ordered Cd<sub>0.5</sub>Zn<sub>0.5</sub>Cl<sub>2</sub>, atomically thin sheet, +3% equibiaxial in-plane strain by DFT (LDA) -> conduction band minimum below the vacuum level 4.6 eV
monoclinic Na<sub>2</sub>NiTiO<sub>4</sub> in P2/m, -0.75% equibiaxial strain in (100) by CHGNet 0.3.0 (machine-learned potential) -> strain energy per atom 0.706 meV atom⁻¹, ⟨σ<sub>∥</sub>⟩ (tension positive) -1.408 GPa
hexagonal InGaO<sub>3</sub>, -1.5% equibiaxial strain in (11-20) by DFT (LDA) -> strain energy per atom 4.715 meV atom⁻¹, ⟨σ<sub>∥</sub>⟩ (tension positive) -4.181 GPa
PbSiGe2 in P3m1 by PET-OMat-S (machine-learned potential) -> ΔH<sub>f</sub> 0.3 eV per atom
orthorhombic ordered InP<sub>0.25</sub>As<sub>0.25</sub>Sb<sub>0.5</sub> in Aem2 by PBE0 (remark: doubtful: it includes the strain energy of another functional's geometry) -> ΔE vs. I-4 order 1.577 meV atom⁻¹
trigonal Ga<sub>5</sub>AlN<sub>6</sub> in P31m, +4.5% equibiaxial strain in (0001) by PET-OMat-S (machine-learned potential) -> mean atomic volume 12 Å³/atom
trigonal ordered ScTe<sub>0.5</sub>Se<sub>0.5</sub> in P3m1 by DFT (r2SCAN) -> mean density of states in a window of roughly ±0.4 eV centred on E<sub>F</sub> 0.543 states/eV per atom
trigonal Sc<sub>2</sub>GaN<sub>3</sub> in P3m1, fixed In<sub>2</sub>GaN<sub>3</sub> cell by MACE-MPA-0 (machine-learned potential) -> K<sub>0</sub> 93 GPa
rhombohedral CdSnPAs in R3m, -1.6% [0001] uniaxial strain by PET-OMat-S (machine-learned potential) -> mean atomic volume 28 Å³/atom
orthorhombic LaGe<sub>2</sub>NbO<sub>6</sub> in Amm2 by DFT (r2SCAN) (remark: doubtful) -> electron effective mass m* 0.84 m0
brannerite-type cadmium metavanadate by DFT (PBEsol) -> mean atomic volume 12 Å³/atom [expt.: volume 12.01 Å³/atom (diffraction)]
RhCo in R-3m, +1.6% uniaxial strain along [0001] by MACE-MPA-0 (machine-learned potential) -> mean atomic volume 13 Å³/atom